{"formula": "beta-Ga2Se3", "sg": "Cc", "xc": "r2SCANh", "volume [Å³ per atom]": 25.1, "measured": "volume 24.56 Å³/atom (diffraction)"}
{"formula": "half-Heusler LiZnN", "xc": "DFT-HSE06", "calculated Eg^dir [eV]": 1.89, "measured": "band gap 1.98 eV (photoacoustic spectroscopy)"}
{"formula": "Li3Al2", "sg": "R-3m", "xc": "DFT (LDA)", "volume [Å³ per atom]": 15.2}
{"formula": "intermetallic Pd2ZrGa", "sg": "Fm-3m, No. 225", "xc": "vdW-DF-cx", "a [Å]": 6.383, "measured": "a = 6.375 Å (polycrystal, powder XRD)"}
{"formula": "calcium tantalum oxide (Ca2Ta2O7)", "sg": "C2, No. 5", "xc": "r2SCAN0", "formation energy from the elements [eV/atom]": -3.35}
{"formula": "KH3Se2O6", "sg": "Pbcn, No. 60", "case": "using the r2SCAN-rVV10 relaxed structure", "xc": "mTASK", "calculated Eg^dir [eV]": 6.23, "measured": "optical gap 4.88 eV (single crystal, 293 K, optical absorption edge)"}
{"formula": "rock-salt BaS", "xc": "optB86b-vdW", "a [Å]": 6.366, "measured": "a = 6.387 Å (rocksalt, literature experiment)"}
{"formula": "mercury chromium sulfide (HgCr2S4)", "sg": "Fd-3m, No. 227", "xc": "vdW-DF3-opt2", "magnetic moment per atom [Bohr magnetons per atom]": 0.86, "measured": "saturation moment per atom 0.764 μB (spinel)"}
{"formula": "xenotime YPO4", "sg": "I4_1/amd, No. 141", "xc": "HSE06+D3", "calculated band gap [eV]": 7.94, "measured": "band gap 8.1 eV"}
{"formula": "Cd2SiO4", "sg": "Fddd", "xc": "B3LYP", "calculated band gap [eV]": 3.43}
{"formula": "hambergite (Be2(BO3)(OH))", "xc": "revPBE", "static k value": 4.8}
{"formula": "spinel ZnGa2O4", "xc": "r2SCAN+rVV10", "volume [Å³ per atom]": 10.2}
{"formula": "LaSbS2Br2", "sg": "P2_1/c, No. 14", "xc": "DFT-HSE06", "a [Å]": 8.741, "lattice constant b [Å]": 9.300, "lattice parameter c [Å]": 18.583, "β [deg]": 103.20}
{"formula": "CsCl-type LaMg", "xc": "PBE+D3", "a [Å]": 3.901, "measured": "a = 3.965 Å (CsCl type, 298 K)"}
{"formula": "full-Heusler Co2MnSi", "xc": "OFR2", "spin moment at the Co site [μ_B]": 1.10, "spin moment at the Mn site [μ_B]": 2.90, "measured": "ordered moment 0.75 μB (Heusler, for Co), ordered moment 3.6 μB (L21, for Mn)"}
{"formula": "chalcopyrite ZnSiAs2", "sg": "I-42d", "xc": "DFT-PBE", "a [Å]": 5.668, "lattice parameter c [Å]": 11.046, "measured": "a = 5.61, c = 10.88 Å"}
{"formula": "tetragonal Pb3O4", "xc": "vdW-DF2", "formation energy from the elements [eV/atom]": -1.23, "measured": "formation enthalpy -718.6 kJ/mol (298 K, Kubaschewski thermochemical tables)"}
{"formula": "rubidium indium sulfide (RbInS2)", "sg": "C2/c, No. 15", "xc": "DFT-HSE06", "a [Å]": 11.222, "lattice constant b [Å]": 11.221, "lattice parameter c [Å]": 15.737, "β [deg]": 100.34, "measured": "a = 11.065, b = 11.064, c = 15.58 Å (single crystal, 153 K, single-crystal X-ray diffraction, on the paper's own axes)"}
{"formula": "intermetallic ZrIr", "sg": "Pm-3m, No. 221", "xc": "vdW-DF2", "spin moment at the Ir site [μ_B]": 0.00}
{"formula": "szomolnokite (FeSO4·H2O)", "xc": "optB86b-vdW", "remark": "in its own antiferromagnetic order", "magnetic moment per atom [Bohr magnetons per atom]": 0.00}
{"formula": "natrotantite (Na2Ta4O11)", "xc": "DFT (LDA)", "a [Å]": 6.142, "lattice parameter c [Å]": 36.503, "measured": "a = 6.198 Å (natrotantite)"}
{"formula": "rock-salt EuS", "sg": "Fm-3m", "xc": "revPBE", "spin moment at the Eu site [μ_B]": 6.76}
{"formula": "RbSc(SeO3)2", "sg": "P6_3mc, No. 186", "xc": "r2SCANh", "volume [Å³ per atom]": 16.7, "measured": "volume 16.57 Å³/atom (298 K, diffraction)"}
{"formula": "LaCuOS", "sg": "P4/nmm, No. 129", "xc": "HSEsol", "volume [Å³ per atom]": 16.4, "measured": "volume 17.00 Å³/atom (diffraction)"}